Calculated properties

When tetragonal HfO2 ((001)-plane biaxial strain: -0.75%) is calculated with SevenNet-0+D3(BJ) (machine-learned potential), the mean atomic volume is 10.9 Å^3/atom. As measured, unstrained HfO2 (P21/c) has a volume of 11.53 Å³/atom (diffraction).
We ran PET-OMat-S (machine-learned potential) on ordered SnGe0.5Si1.5N4 in Pm, monoclinic ((001)-plane biaxial strain: +2.25%) and found that its mean atomic volume is 13.2 Å^3/atom.
We ran SevenNet-0 (machine-learned potential) on HfWO5 in Pm (-1.5% biaxial strain in the (100) plane) and found that its mean atomic volume is 14.0 Å^3/atom.
We ran MACE-MPA-0 (machine-learned potential) on In2Ga2SeTe3 in Fmm2 (-3% biaxial strain in the (100) plane) and found that its mean atomic volume is 29.1 Å^3/atom.
When ordered NbAs0.125P0.875 in C2, monoclinic ((001)-plane biaxial strain: +1.5%) is calculated with PET-MAD-S 1.6 (machine-learned potential), the mean atomic volume is 16.6 Å^3/atom.
When Al2InSb3 in P1, triclinic (+3% [001] uniaxial strain) is calculated with DFT-r2SCAN, the mean atomic volume is 31.7 Å^3/atom.
When InCsCl2 in Cmcm, orthorhombic is calculated with PET-MAD-S 1.6 (machine-learned potential), the mean atomic volume is 35.6 Å^3/atom.
We ran PBE+D4 on Sb2SeTe2 in R3m, rhombohedral and found that its mean atomic volume is 30.0 Å^3/atom. Measurements on Sb2SeTe2 (R-3m) find a volume of 30.32 Å³/atom (302 K, diffraction).
We ran DFT-PBE on NbRuSr2O6 in P4/mmm, tetragonal (-1% [110] uniaxial strain) and found that its mean atomic volume is 12.9 Å^3/atom.
We ran DFT-PBE on NiFe in Pm-3m and found that its mean atomic volume is 11.6 Å^3/atom. When NiFe (P4/mmm) is measured, the volume is 11.49 Å³/atom (diffraction).
We ran MACE-MPA-0 (machine-learned potential) on MgCdZn4O6 in P2/m and found that its mean atomic volume is 10.7 Å^3/atom.
We ran PET-OMat-S+D3(BJ) (machine-learned potential) on AuCsTe in Pmma, orthorhombic ((001)-plane biaxial strain: -3.6%) and found that its mean atomic volume is 38.0 Å^3/atom. In the lab, unstrained AuCsTe (Pmma) shows a volume of 39.55 Å³/atom (diffraction).